Computed values

Crystal; Symmetry; System; lab value; Theory; Result
TaTiMoP3; P3m1; -; -; PBEsol; "c33 392.9 GPa; c44 189.3 GPa; directionally averaged bare plasma frequency 1.975 eV; unscreened plasma energy in the basal plane 1.746 eV; intraband plasma energy for polarisation parallel to the c axis 2.367 eV; ρ0λ averaged over transport directions 30.10 10⁻¹⁶ Ω m²"
hcp Ag; P63/mmc; +1% biaxial strain in the (0001) plane; unstrained Ag (P63/mmc): volume = 17.81 Å³/atom (diffraction); PBEsol; volume per atom 16.9 Å³/atom
Nb₂CIn MAX phase; #194; -; -; PBE; volume per atom 15.9 Å³/atom
magnesium germanium nitride; #166; -; -; PET-MAD-S 1.6+D3(BJ) (machine-learned potential); volume per atom 9.2 Å³/atom